MoSbBi (space group I4/mmm), +0.5% biaxial strain in the (001) plane | HISS | calculated band gap 0.00 eV
HgZnCdSe3 (space group Cc), +1% [010] uniaxial strain | TPSSh | calculated band gap 0.92 eV
CdZn3STe3 (space group Amm2) | evGW0@r2SCAN | calculated band gap 1.89 eV
Hf3ZrBi2P2 (space group P3m1) | DFT (r2SCAN) | calculated band gap 0.00 eV
Zn6SeSTe4 (space group I222) | RS-DDH | calculated band gap 0.99 eV
CaCu4In (space group F-43m), +0.75% [001] uniaxial strain | HSE03 | calculated band gap 0.00 eV
Zn3In2O6 (space group R3m), (0001)-plane biaxial strain: +3% | r2SCAN0 | calculated band gap 3.23 eV [lab value: unstrained Zn3In2O6 (lamellar, wurtzite-type ZnO slabs interspersed with InO3 lamella, R-3m): band gap 2.6 eV]
HfW2TiO8 (space group Imm2), in the HfZr2TiO8 lattice | DFT-PBEsol | calculated band gap 0.00 eV
K2MnCl4Br2 (space group I4/mmm), +2.4% equibiaxial strain in (001), other strain components zero | DD-r2SCANH | calculated band gap 2.21 eV
Bi2Sn3Sb6 (space group R3m) | hybrid DFT (HSE06) | calculated band gap 0.00 eV
Cu2SiS3 (space group Imm2) | HSE12s | calculated band gap 1.25 eV [lab value: Cu2SiS3 (Cc): band gap 2.56 eV (powder)]
LaCoAl6 (space group P4/mmm) | DFT (r2SCAN) | calculated band gap 0.00 eV
Sn2Si (space group Imma) | hybrid DFT (HSE06) | calculated band gap 0.00 eV
BeZn3Te4 (space group I-42m), (001)-plane biaxial strain: -1% | PBEsol+D3 | calculated band gap 1.69 eV
WRuAl2 (space group Ama2), on the lattice of WRuIr2 | HSE03+SOC | calculated band gap 0.00 eV
Sn2SiGe3 (space group P3m1) | HSEsol+SOC | calculated band gap 0.00 eV
In2GaP3 (space group I-4m2), (001)-plane biaxial strain: -0.75% | DD-r2SCANH | calculated band gap 1.66 eV
NaAgSe (space group Cmme), on the lattice of NaAgS | rev-vdW-DF2 | calculated band gap 1.96 eV
ordered Sn0.125Si0.875 (space group I-42m), (001)-plane biaxial strain: -3% | HSE03 | calculated band gap 0.51 eV
GaPO2Se2 (space group P1) | hybrid DFT (HSE06) | calculated band gap 3.39 eV
Ba2NiGe (space group Cm) | hybrid DFT (HSE06) | calculated band gap 0.00 eV
HfZr2MoN4 (space group P2/m) | PBEsol+DMFT | calculated band gap 0.00 eV
CdHgZn2Te4 (space group Amm2) | hybrid DFT (HSE06) | calculated band gap 1.21 eV
Cd4Zn3S6Se (space group R3m), (0001)-plane biaxial strain: +1% | DFT (r2SCAN) | calculated band gap 1.23 eV
SnGe5 (space group Imm2), (010)-plane biaxial strain: +3% | DFT (r2SCAN) | calculated band gap 0.00 eV
Mg3Hf2TiIr3Al3 (space group Imm2) | DD-PBE0 | calculated band gap 1.30 eV
reidite (ZrSiO4) (space group I41/a), +1.6% biaxial strain in the (001) plane | DFT (LDA) | calculated band gap 4.07 eV [lab value: unstrained ZrSiO4 (I41/amd): band gap 7.1 eV (estimate from synchrotron-excited luminescence spectra)]
rhombohedral BaBiO3 (space group R-3), +2.25% shear strain between [1-100] and [0001] | DFT-PBEsol (remark: doubtful: the gap is so narrow that the bands may be crossed or inverted) | calculated band gap 0.06 eV
γ-indium(II) selenide | HSE06+D3(BJ) | calculated band gap 1.15 eV [lab value: band gap 1.26 eV (300 K, Photoluminescence)]
RbNaZnS2 (space group C2/c), +3.6% shear strain between [010] and [100] | hybrid DFT (HSE06) | calculated band gap 3.42 eV
Hf2RuN3 (space group I4/mmm) | HISS | calculated band gap 0.00 eV
Al4BAs3Sb2 (space group R3m) | hybrid DFT (HSE06) | calculated band gap 0.00 eV